Computed values

Mg3Ag4Al intermetallic (space group R-3m) by GGA-PBEsol → density of states within about 0.4 eV of the Fermi level 0.263 states/eV per atom
Mg3YPd4 intermetallic (space group P4/mmm), neutral Mg vacancy (site 3 of 3), cell size N_atoms = 32 by HSE → density of states within about 0.4 eV of the Fermi level 0.320 states/eV per atom
ordered Ni7Ga0.5Al0.5 (space group P4/mmm), neutral Ni vacancy (site 4 of 5), cell size N_atoms = 32 by GGA-PBEsol → density of states within about 0.4 eV of the Fermi level 1.334 states/eV per atom, spin polarisation near the Fermi level -39.63 %, net spin moment of the cell 10.63 μB, largest spin moment on one atom 0.568 μB
Ti12PtIn3 intermetallic (space group P4/mmm) by SG4 → density of states within about 0.4 eV of the Fermi level 1.411 states/eV per atom
Hf3ZrC2Sn2 (space group P3m1) by optPBE-vdW → density of states within about 0.4 eV of the Fermi level 0.370 states/eV per atom
Fe2CoPt intermetallic (space group I-4m2) by r²SCAN → density of states within about 0.4 eV of the Fermi level 0.742 states/eV per atom, spin polarisation near the Fermi level -64.83 %, largest spin moment on one atom 3.119 μB
LuPdSn intermetallic (space group P31m), Y incorporated on the Lu sublattice, 1 of 9 replaced by r²SCAN → density of states within about 0.4 eV of the Fermi level 0.383 states/eV per atom
Si4CSn3 (space group Pmm2) by r²SCAN → density of states within about 0.4 eV of the Fermi level 0.144 states/eV per atom
CaMg6La intermetallic (space group P-6m2) by LDA → density of states within about 0.4 eV of the Fermi level 0.708 states/eV per atom
rock-salt HfN (space group Fm-3m), Cl substituting for N, 1 in 27 by GGA-PBEsol → density of states within about 0.4 eV of the Fermi level 0.319 states/eV per atom
SrAuZn2Sn intermetallic (space group I4mm), Ge incorporated on the Sn sublattice, with 20% germanium by rev-vdW-DF2 → density of states within about 0.4 eV of the Fermi level 0.355 states/eV per atom
UPTe (space group I4/mmm) by BEEF-vdW → density of states within about 0.4 eV of the Fermi level 1.700 states/eV per atom, spin polarisation near the Fermi level 73.57 %, largest spin moment on one atom 1.768 μB; vs lab value: ordered moment = 1.44 μB (for U, at liquid helium temperature, by neutron diffraction)